When Zr3Be2B4 (P-62m, #189) is calculated with DFT (r2SCAN), the E_f is -0.80 eV atom⁻¹.
We ran Boltzmann equation in r2SCAN on AgZn2GaS4 (I-42m) and found that its anisotropy factor κ_lat(max)/κ_lat(min) at room temperature from the BTE with the r2SCAN meta-GGA is 1.17, its smallest eigenvalue of the κL tensor at room temperature (r2SCAN-BTE) is 4.34 W/m-K, its mean phonon Γ/ω (r2SCAN, 300 K) is 1.7 % and its average lattice thermal conductivity at room temperature from the Boltzmann transport equation with r2SCAN is 4.83 W/m-K.
We ran DFT (r2SCAN) on V5C2 (C2/c, #15) and found that its V/N is 10.6 Å³/atom.
We ran DFT (r2SCAN) on Hf4C3Sb (P63/mmc, #194) and found that its computed bandgap energy is 0.00 eV.
We ran DFT (r2SCAN) on Sr3Ga4O9 (100) (Cmm2, #35) and found that its surface energy σ is 1.31 J/m2.
When Zn4SeS3 (R3m, #160) is calculated with Slack's formula on r2SCAN's elastic constants, the lattice thermal conductivity at room temperature from the Slack model is 4.48 W/m-K.
We ran DFT (r2SCAN) on the (001) surface of Ir3Si (I4/mcm) and found that its surface energy σ is 2.79 J/m2.
When SrAu2Sb2 (P21/m, #11) is calculated with DFT (PBEsol), the phonon contribution to the resistivity at room temperature along the best-conducting axis, including spin-orbit effects is 35.95 micro-ohm cm, the ratio of the largest to the smallest principal resistivity with spin-orbit coupling (SOC) is 4.78, the electrical resistivity due to phonon scattering at 77 K in the Ziman approximation, with spin-orbit interaction is 11.33 micro-ohm cm, the phonon-limited TCR at room temperature with SOC is 0.341 % per K, the Drude relaxation time at room temperature with spin-orbit coupling is 8.2 fs and the plasma frequency (PBEsol+SOC) is 3.44 eV.
We ran hybrid DFT (HSE06) on Ba2YInSe5 (Cmc21, #36) and found that its computed bandgap energy is 2.07 eV. As measured, it has a band gap of 2.31 eV (powder, diffuse reflectance).
When Ga2SiS (I-42d, #122) is calculated with Boltzmann equation in r2SCAN, the relative coherence contribution to the lattice thermal conductivity at room temperature (BTE, r2SCAN) is 1.38 %, the anisotropy factor κ_lat(max)/κ_lat(min) at room temperature from the BTE with the r2SCAN meta-GGA is 1.05, the smallest eigenvalue of the κL tensor at room temperature (r2SCAN-BTE) is 12.91 W/m-K, the mean ratio of phonon line width to phonon frequency at room temperature (DFT-BTE, r2SCAN) is 1.45 % and the average lattice thermal conductivity at room temperature from the Boltzmann transport equation with r2SCAN is 13.11 W/m-K.
When CsY3Cu2Te6 (C2/m, #12) is calculated with DFT (r2SCAN), the E_f is -1.29 eV atom⁻¹.
When Nb2Se (C2/m, #12) is calculated with DFT (r2SCAN), the modulus of rigidity (G) is 59 GPa and the E is 155 GPa.
We ran hybrid DFT (HSE06) on CuHf4N3 (R-3m) and found that its computed bandgap energy is 0.00 eV.
When SrSnTeO6 (P312, #149) is calculated with DFT (r2SCAN), the V/N is 14.6 Å³/atom.
When Y5BS4 (C2/m) is calculated with DFT (r2SCAN), the E_f is -1.97 eV atom⁻¹.
When Ta5GeB2 (I4/mcm) is calculated with r2SCAN, from the Fermi surface, the average plasma frequency is 3.55 eV.
When beta-strontium orthosilicate (temperature: 300) is calculated with Boltzmann equation in the hybrid HSE06, the average lattice thermal conductivity at room temperature from the Boltzmann transport equation (HSE06) is 1.66 W/m-K, the smallest eigenvalue of κ_lat (HSE06, phonon BTE, T = 300 K) is 1.39 W/m-K, the ratio of largest to smallest principal lattice thermal conductivity at room temperature from the phonon Boltzmann equation at the HSE06 level is 1.47, the mean frequency-normalised phonon linewidth at room temperature from HSE06 Boltzmann transport is 3.60 % and the proportion of lattice thermal conductivity due to interband phonon tunnelling at room temperature (Boltzmann transport, HSE06) is 26.29 %.
When BiCd4O(BO3)3 (130) (Cm, #8) is calculated with DFT (r2SCAN), the surface energy σ is 0.83 J/m2.
When the (100) surface of Sb3O4F (P2/c) is calculated with DFT (r2SCAN), the surface energy σ is 0.21 J/m2.
We ran r2SCAN+rVV10 on Pd2Au3In3 (Pbam) and found that its bulk elastic modulus is 134 GPa.
When the (01-15) surface of Pt2Cu3 (R-3m) is calculated with DFT (r2SCAN), the work function is 5.23 eV.
We ran DFT (r2SCAN) on Zn4Ga2O7 (P63/mmc, #194) and found that its E_f is -1.78 eV atom⁻¹.
We ran DFT (r2SCAN) on the (111) surface of UAl (Pmma) and found that its surface energy σ is 1.42 J/m2.
We ran DFT (r2SCAN) on NbMo4 (C2/m, #12) and found that its √⟨v_F²⟩ is 8.58 10⁵ m/s, its Drude plasma frequency for E ∥ a is 7.65 eV, its plasma frequency along the b axis is 7.55 eV and its c-axis plasma frequency is 7.79 eV.
We ran r2SCAN+rVV10 on NdScSi (I4/mmm, #139) and found that its mean imaginary relative permittivity ε″ due to interband transitions in the 800–2500 nm range is 18.3, its mean absorption cross section per unit volume of a small sphere in water at wavelengths from 700 to 1350 nm is 4.6 μm² per μm³ and its mean absorption cross section per unit volume of a small sphere in water at wavelengths from 400 to 700 nm is 16.5 μm² per μm³.
We ran DFT (r2SCAN) on CaAl9TiO15(BO3) (P63/m, #176) and found that its bulk elastic modulus is 220 GPa.
When Ag2CdGeSe4 (Pna21, #33) (carriers: electrons) is calculated with hybrid DFT (HSE06), the HSE06 minimum same-k energy spacing from the lowest conduction band to the next near the conduction band minimum (up to 5 eV) is 1.11 eV.
We ran Boltzmann equation in r2SCAN+rVV10 on CuGePS (R3m) (remark: without scattering by electrons) and found that its anisotropy factor κ_lat(max)/κ_lat(min) at room temperature from the BTE with the r2SCAN meta-GGA is 1.15, its smallest eigenvalue of the κL tensor at room temperature (r2SCAN-BTE) is 18.54 W/m-K and its average lattice thermal conductivity at room temperature from the Boltzmann transport equation with r2SCAN is 20.40 W/m-K.
We ran r2SCAN+U on Ag2CdO4 (I41/amd) and found that its calculated density is 6.47 g/cm3 and its E_hull (compound itself excluded from the hull) is 117 meV atom⁻¹.
We ran r2SCAN+rVV10 on AgCd2AlS4 (Pmn21, #31) and found that its V/N is 23.0 Å³/atom.
We ran r2SCANh on CdWN2 (P63mc, #186) and found that its net magnetic moment μ is 0.00 Bohr magnetons per atom.
We ran DFT (r2SCAN) on AgReF6 (P42/mcm, #132) (remark: the magnetic order is undecided) and found that its largest atomic magnetic moment is 0.91 μ_B, its magnetization is 0.00 T and its lowest energy among non-FM spin configurations, referenced to FM is 0.0 meV per magnetic atom.